Simulation summary

formula	symmetry	lab value	functional	result
CeTe3	Cmcm	b = 26.02 Å (single crystal, X-ray diffraction, on the paper's own axes)	optB88-vdW	lattice constant a 4.439 Å; lattice constant b 25.888 Å; lattice constant c 4.440 Å
HgCr2Se4	Fd-3m	a = 10.753 Å (spinel, 298 K)	RPBE	lattice constant a 11.025 Å
spinel Fe$_2$MnO$_4$	-	a = 8.5 Å (spinel, bulk)	vdW-DF-cx	lattice constant a 8.353 Å
tellurobismuthite (Bi$_2$Te$_3$)	-	a = 4.383, c = 30.487 Å (hexagonal)	r2SCAN+D3	lattice constant a 4.392 Å; lattice constant c 31.475 Å